- Rh2TaSbO8 (Cmm2): r2SCAN formation energy from the elements -1.75 eV per atom
- CsSn2Cl5 (I4/mcm): PBEsol average volume per atom 29.6 Å³ per atom; vs experiment: volume 30.91 Å³/atom (diffraction)
- Cs2Li2HfTe4 (C222, #21): r2SCAN formation energy from the elements -1.24 eV per atom
- KSnP (R-3m, #166): r2SCAN+rVV10 formation energy from the elements -0.46 eV per atom
- Hf2ZrV3Al3 (R-3m): r2SCAN formation energy from the elements -0.31 eV per atom
- CeMgF6 (R-3, #148): r2SCAN total magnetic moment per atom 0.00 Bohr magnetons per atom
- CdAs4 (P2_1/c, #14): r2SCAN formation energy from the elements -0.08 eV per atom
- ZrRhBi (F-43m, #216): PBE density ρ 10.02 g cm⁻³, energy above the lowest-energy combination of other phases -162 meV per atom, cohesive energy 5.53 eV per atom
- Pt5S2Br6 (Immm, #71): HSE06 computed minimum direct energy gap 1.81 eV
- Gd4BiAuO4 (Cmmm): r2SCAN average volume per atom 19.6 Å³ per atom
- Cs2NbPb2Sn3 (Cmcm, #63): PBEsol, quasi-harmonic to first order average linear thermal expansion coefficient at 300 K (PBEsol) 21.5 10⁻⁶/K, thermodynamic Gruneisen parameter γth from PBEsol at T = 300 K 0.64
- chalcopyrite ZnGeP2 (I-42d, #122): r2SCAN formation energy from the elements -0.29 eV per atom; vs experiment: formation enthalpy -96.7 kJ/mol
- Li4Ba3Ge2N6 (C2/m, #12): r2SCANh computed energy band gap 2.99 eV
- Sr2Pb (Pnma, #62): r2SCAN+rVV10 computed energy band gap 0.39 eV
- LuCu2RhS4 (Pmc2_1, #26): HSE06 computed minimum direct energy gap 1.56 eV
- VF4 (Fdd2, #43): r2SCAN+U+rVV10 computed energy band gap 1.55 eV
- Rb3(CO3)F (R-3c, #167): PBE formation energy from the elements -1.96 eV per atom
- TlMnFeS3 (Ama2, #40): r2SCAN formation energy from the elements -0.67 eV per atom
- Sc2SnF8 (Cmcm): HSE06 computed minimum direct energy gap 5.31 eV
- LiBe(CO3)F (P6_3, #173): HSE06 average volume per atom 11.9 Å³ per atom
- BeGeN2 (Pmc21): r2SCAN density ρ 4.96 g cm⁻³, energy above the lowest-energy combination of other phases -163 meV per atom, cohesive energy 5.08 eV per atom
- TaGa4 (Im-3m, #229): r2SCAN density ρ 7.03 g cm⁻³, energy above the lowest-energy combination of other phases 197 meV per atom, cohesive energy 3.83 eV per atom, total DOS at the Fermi energy 0.69 per eV per atom
- BaMg4SiAs2 (P6_3/mmc, #194): r2SCAN+rVV10 density ρ 3.48 g cm⁻³, energy above the lowest-energy combination of other phases 9 meV per atom, cohesive energy 3.34 eV per atom
- Mn2FeMoO6 (P1, #1): r2SCAN+U average volume per atom 11.0 Å³ per atom